Calculated properties

Compound; Space group; System; Theory; Remark; Result; measured
PtCuAl4 intermetallic; I422, #97; neutral Al_Pt, calculated in a cell of 24 atoms; r²SCAN; -; density of states within about 0.4 eV of the Fermi level 0.340 states/eV per atom; -
Co3Ga; P63/mmc; (0001) surface, 8.1 Å film; PBE; -; "density of states within about 0.2 eV of the Fermi level 1.201 states/eV per atom; spin polarisation near the Fermi level -71.46 %; largest spin moment on one atom 1.583 μB"; -
γ-FeSi2; -; (111)-oriented surface, 15.6-Å-thick slab; WC; -; net magnetic moment 0.00 μB/atom; -
Al3As3Bi2Ga3Sb; Cm, #8; (010)-oriented surface, 12.8-Å-thick slab; LAK; -; ionization energy 4.56 eV; -
tetragonal GeO2; -; (101)-oriented surface, 7.3-Å-thick slab; HSE06@PBE; -; electron affinity 4.84 eV; -
Rb2MnS2 (rubidium manganese sulfide); Ibam, #72; neutral V_S, pure-element reservoirs, 30-atom supercell; PBE; not the ground state; formation energy 4.01 eV; -
C5Si4Sn; R3m, #160; N_C (site 3 of 5), N doping level: 20%; PBE+D2; doubtful; "net spin moment of the cell 0.232 μB; largest spin moment on one atom 0.028 μB"; -
MgHgO2 (magnesium mercury oxide); P3m1, #156; (11-20)-oriented surface, 10.1-Å-thick slab; PBE; -; electron affinity 5.33 eV; -
As2GaIn3Sb2; Pm, #6; -; revPBE; -; density of states within about 0.4 eV of the Fermi level 0.072 states/eV per atom; -
Ga3InN4 (gallium indium nitride); Cm, #8; (010)-oriented surface, 5.0-Å-thick slab; HSE06@PBE; -; computed band gap 1.83 eV; In0.25Ga0.75N (alloy, wurtzite, P63mc): band gap 2.71 eV (film, spectroscopic ellipsometry)
BaSrZrTiO6; Pmmm; -; PBEsol; -; volume 13.2 Å³/atom; -
MgScAlO4 (magnesium scandium aluminum oxide); R3m, #160; Pb_Al, 1-in-4 replacement; PBEsol; doubtful; "net spin moment of the cell 0.116 μB; largest spin moment on one atom 0.029 μB"; -
Br4Cd2F2Zn; I4/mmm, #139; -; PET-MAD-S 1.6 (machine-learned potential); -; "shear modulus (Hill average) 9.71 GPa; Young's modulus (Hill average) 26.46 GPa; elastic constant C11 47.11 GPa; elastic constant C12 23.17 GPa; elastic constant C13 13.29 GPa; elastic constant C33 104.2 GPa"; -
A15 IrMo3; -; Ni_Ir, 1-in-8 replacement; PBEsol; -; "lattice constant a 4.930 Å; mean distance from the doped site to its 12 nearest neighbours 2.710 Å; change in volume per atom -0.760 %"; -
TlAs (thallium arsenide); F-43m, #216; -; PBE; -; formation energy 0.10 eV/atom; -
Cu2Sb; P4/nmm; -; LDA; -; density of states within about 0.4 eV of the Fermi level 0.281 states/eV per atom; -
MnPdGe (manganese palladium germanide); -; (10-10)-oriented film, thickness ~10 Å, Ni replacing the outermost Pd atoms; r²SCAN; -; net magnetic moment 1.29 μB/atom; -
Br3Cl3CrV; -; atomically thin sheet; HSE06; -; net magnetic moment 0.62 μB/atom; -
ClMg2P; P-6m2, #187; (11-20)-oriented surface, 13.4-Å-thick slab; LDA; doubtful: it includes the strain energy of another functional's geometry; surface energy 0.38 J/m2; -
HfTaSi4 (hafnium tantalum silicide); C2/m, #12; -; revPBE; doubtful: it includes the strain energy of another functional's geometry; formation energy -0.37 eV/atom; -
Ni3Fe intermetallic; Pmmn, #59; (100)-oriented surface, 8.0-Å-thick slab; EAM (force field); -; surface energy 1.57 J/m2; -
TiAl3-type Pd3Ta; -; (100)-oriented surface, 5.9-Å-thick slab; PET-MAD-S 1.6 (machine-learned potential); -; surface energy 2.30 J/m2; -
rock salt NSc; -; (001)-oriented surface, 13.5-Å-thick slab; r²SCAN; -; electron affinity 3.41 eV; -
B2NP; R3m, #160; neutral B_P, calculated in a cell of 52 atoms; r²SCAN; doubtful; "net spin moment of the cell 0.221 μB; largest spin moment on one atom 0.037 μB"; -